As measured, GaInO3 (P63/mmc) has a volume of 11.42 Å³/atom (diffraction). Within r2SCAN meta-GGA, GaInO₃ (R3c, rhombohedral) is found to have a volume of 11.0 Å³/atom.